Formula, Symmetry, Case, Functional, Volume per atom [Å^3/atom], experimental value
BiSbO4, Cmc21, -, PBEsol, 13, "BiSbO4 (C2/c): volume 12.86 Å³/atom (293 K, diffraction)"
Pd3Sr2Ge, No. 166, -, PBEsol, 20, -
WSrF6, No. 149, -, PBEsol+U, 17, -
L10 NiMn, -, -, HISS, 13, volume 11.89 Å³/atom (diffraction)
Li5H4F, No. 166, -, AM05, 8, -
Pd2NbP2, No. 164, -, PBEsol, 15, -
V3B4, Immm, -, HSE03, 8, volume 8.52 Å³/atom (diffraction)
ZnCd2Te3, No. 156, (0001) plane strained biaxially by +1%, PBEsol, 32, -
MgCN2, No. 194, P = 4.5 GPa, r2SCAN, 10, -
InIr2Sc3, No. 123, -, HISS, 19, -
Ag2B2SeTe3, No. 5, (001) plane strained biaxially by +1.5%, PET-OMat-S (machine-learned potential), 24, -
KBrF2, No. 194, -, LDA, 22, -
Ag2CuC3N3S3, No. 8, -, HSE06, 22, -
Zn3CdSe3Te, No. 8, -, r²SCANh, 26, -
La6Sc2SO, Fm-3m, -, HSE06, 31, -
H2InI3Br2, P1, -, HSE06+D3(BJ), 32, -